Simulation summary

We ran RPBE on intermetallic RhNiAl$_2$ (space group P4/mmm) and found that its average volume per atom is 13.2 Å³/atom.
We ran GGA-PBEsol on ordered Ge$_{0.75}$Si$_{0.25}$ (space group P3m1) (ε_[1$\bar{1}$00] = -1.2%, uniaxial) and found that its average volume per atom is 22.0 Å³/atom.
When SnSSe (space group P3m1) ((0001) in-plane biaxial strain of +1.6%) is calculated with SevenNet-0+D3(BJ) (machine-learned potential), the average volume per atom is 23.9 Å³/atom.
We ran GGA-PBEsol on GaYN2 (space group R3m) and found that its average volume per atom is 14.6 Å³/atom.
We ran LAK on silver (at 1.5 GPa) and found that its average volume per atom is 19.0 Å³/atom. As measured, Ag (Fm-3m) at ambient pressure has a volume of 16.87 Å³/atom (diffraction).
We ran GGA-PBEsol on ScInN2 (space group R-3m) (-0.8% biaxial strain in the (0001) plane) and found that its average volume per atom is 11.7 Å³/atom.
When CoNiSi$_2$ (cobalt nickel silicide) (space group Pmc2$_1$) is calculated with GGA-PBEsol, the average volume per atom is 11.6 Å³/atom.
We ran PET-OMat-S (machine-learned potential) on ordered AlP$_{0.5}$As$_{0.5}$ (space group P3m1) and found that its average volume per atom is 22.2 Å³/atom.
We ran PET-OMat-S (machine-learned potential) on Ca$_2$TiCrO$_6$ (calcium titanium chromium oxide) (space group P4/mmm) (at 12 GPa) and found that its average volume per atom is 10.7 Å³/atom.
When GeSiN$_2$O (space group P2$_1$) ((001) in-plane biaxial strain of -1.2%) is calculated with GGA-PBEsol, the average volume per atom is 12.7 Å³/atom.
When HfSnO$_4$ (hafnium tin oxide) (space group P$\bar{4}$m2) (at 5 GPa) is calculated with GGA-PBE, the average volume per atom is 11.4 Å³/atom.
We ran PET-OMat-S (machine-learned potential) on GeSi$_2$N$_4$ (space group Pm) ((001) in-plane biaxial strain of +1%) and found that its average volume per atom is 11.4 Å³/atom.
We ran LDA on Zn2AsBr (space group R3m) and found that its average volume per atom is 23.8 Å³/atom.
We ran GGA-PBE on KI (space group P63/mmc) (at 3 GPa) and found that its average volume per atom is 38.7 Å³/atom. Experiment gives KI (Fm-3m) at ambient pressure a volume of 44.09 Å³/atom (diffraction).
When La$_2$PbHfO$_6$ (lanthanum lead hafnium oxide) (space group P4/mmm) is calculated with GGA-PBEsol, the average volume per atom is 15.1 Å³/atom.
We ran rev-vdW-DF2 on CuBiH$_4$ (copper bismuth hydride) (space group Cmmm) (at 4 GPa) and found that its average volume per atom is 10.6 Å³/atom.